First-principles data

According to r²SCAN, intermetallic LaCuGa2Al (Imm2) has an electronic DOS in a window of about ±0.2 eV centered on the Fermi energy of 0.258 states/eV per atom, an orientationally averaged unscreened plasma frequency of 4.464 eV and an orientation-averaged ρλ product of 18.89 10⁻¹⁶ Ω m².
At the HSE level, SnGeSeTe (P2_1/m) (remark: doubtful: the step to a band edge, which was taken from another method's bands, may not hold here) shows a calculated E_g^dir of 0.870 eV.
According to GGA-PBEsol, Sn7Ge (Cm) has a volume of 33.3 A^3/atom.
According to mBEEF, Zr2PtPdGa2 (P-6m2) has an electronic DOS in a window of about ±0.2 eV centered on the Fermi energy of 0.551 states/eV per atom.
According to HSE, intermetallic ScRuRhGa (F-43m) has a stiffness matrix element C44 of 81.30 GPa, a Poisson's ratio (Hill) of 0.301, a polycrystalline longitudinal sound velocity of 5.766 km/s, a transverse sound velocity v_t of the polycrystalline aggregate of 3.079 km/s and a Debye temperature from elastic constants of 417.5 K.
According to rVV10, VHf2S3Se3 (P3m1) has a volume of 22.7 A^3/atom.
At the r²SCAN level, KAlSbH (R3m) shows a crystal density of 2.995 g/cm^3, a mean nearest-neighbour distance of 2.191 Å, a cell parameter a of 4.361 Å, a c lattice constant of 19.07 Å and a mean bond length between the K site and its 3 nearest neighbours of 2.772 Å.
At the vdW-DF-cx level, intermetallic ZrCo2Sn (I4/mmm) shows an electronic DOS in a window of about ±0.4 eV centered on the Fermi energy of 0.488 states/eV per atom, an electron spin polarization in an energy window around E_F of 2.52 % and a maximum spin magnetic moment on a single atom of 1.074 μ_B.
According to TM, Sr2FeO2F2 (I4/mmm) (uniaxial strain ∥ [110]: -2.4%) has an electronic DOS in a window of about ±0.2 eV centered on the Fermi energy of 0.256 states/eV per atom, an electron spin polarization in an energy window around E_F of -74.38 % and a maximum spin magnetic moment on a single atom of 3.101 μ_B.
According to optB88-vdW, β-AuSe has a volume of 23.7 A^3/atom. In the lab, it shows a volume of 23.02 Å³/atom (diffraction).
At the GGA-PBEsol level, SnGeAs2 (I-42d) (remark: doubtful: the cell is unstable against strain in DFT) shows a stiffness matrix element C11 of 101.7 GPa, a stiffness matrix element C12 of 65.32 GPa, a stiffness matrix element C13 of 33.53 GPa, a stiffness matrix element C33 of 26.87 GPa and a stiffness matrix element C44 of 11.90 GPa.
At the GGA-PBEsol level, SrLaYF8 (strontium lanthanum yttrium fluoride) (C2) shows a volume of 14.0 A^3/atom.
At the LDA level, rock-salt NaBr (uniaxial strain ∥ [110]: -2%) shows a volume of 24.4 A^3/atom. Experiment gives unstrained NaBr (Fm-3m) a volume of 26.64 Å³/atom (diffraction).
At the PET-OMAD-S+D3(BJ) (machine-learned potential) level, Sr2GeSiN4 (I-4) shows a volume of 13.2 A^3/atom.
According to r²SCAN, La3O4Br (P4/mmm) has a lowest ω_opt(Γ) (< 0 if imaginary) of 30.24 cm-1, an orientationally averaged electronic relative permittivity ε_r,∞ of 4.076, a polarization-averaged long-wavelength refractive index of 2.019 and a signed birefringence (n_ε − n_ω) of -0.156.
At the GGA-PBEsol level, LiAuH2 (lithium gold hydride) (R-3m) (uniaxial strain ∥ [0001]: +1.5%) shows a volume of 10.1 A^3/atom.